Computed values

* Bi$_{2}$CN$_{2}$O$_{2}$ (P-3m1): r2SCAN (remark: without LO-TO splitting) highest phonon wavenumber at q = 0 (without LO–TO splitting) 2079 1/cm
* ScPt$_{5}$Sn$_{2}$ (I4/mmm): PET-OMAD-S (machine-learned potential) (remark: without LO-TO splitting) highest phonon wavenumber at q = 0 (without LO–TO splitting) 236 1/cm
* Zr$_{2}$FeIr (P4/mmm): PBEsol (remark: without LO-TO splitting) highest phonon wavenumber at q = 0 (without LO–TO splitting) 225 1/cm
* C28H18N2O2 (P21/c), at 1.5 GPa: rVV10 (remark: without LO-TO splitting) highest phonon wavenumber at q = 0 (without LO–TO splitting) 3408 1/cm; vs observed: C28H18N2O2 (P21/c) at ambient pressure: highest zone-centre phonon 3376 cm⁻¹ (powder, infrared absorption in KBr)